First-principles data

WMg2B6 (space group P6/mmm) / GGA-PBE (remark: doubtful: it includes the strain energy of another functional's geometry) / ΔHf -0.15 eV atom⁻¹
RuCoGeSi (space group P21) / LDA / total magnetic moment per atom 0.15 μ_B/atom
wurtzite GaP / GFN1-xTB (tight binding) / atomic volume 22.5 Å^3/atom [measured: GaP (F-43m): volume = 20.24 Å³/atom (diffraction)]
CuGdLaO4 (space group Cmcm) / GGA-PBEsol / total magnetic moment per atom 1.00 μ_B/atom
Y2CsCAs (space group P4mm), (001) plane strained biaxially by +1%, remaining dimensions unchanged / GGA-PBE / calculated minimum direct band gap 0.453 eV
Co2NbP (space group I41/amd) / GGA-PBE / ΔHf -0.58 eV atom⁻¹
ordered ZnGa1.5Al0.5O4 (space group R-3m), ε_biax = +0.75% in the (0001) plane / GGA-PBEsol / atomic volume 10.3 Å^3/atom
ZrSnO4 (space group P-4m2) / PET-OMat-S (machine-learned potential) / atomic volume 11.8 Å^3/atom
CuGaSSe (space group P3m1), -0.75% uniaxial strain along [0001] / PET-MAD-S 1.6 (machine-learned potential) / atomic volume 20.6 Å^3/atom
L12 PtCo3, under 10 GPa pressure / EAM (force field) (remark: without LO-TO splitting) / highest Γ-point phonon frequency 304 cm^-1
AgBiO2 (space group R-3m) / r²SCAN / density 9.424 g/cm^3 / mean NN distance 2.450 angstrom / unit-cell edge length a 3.577 angstrom / cell parameter along the c axis 16.64 angstrom / mean bond length between the Ag site and its 6 nearest neighbours 2.570 angstrom
AlScYN3 (space group P3m1) / mBJ / average electron effective mass 0.39 m_e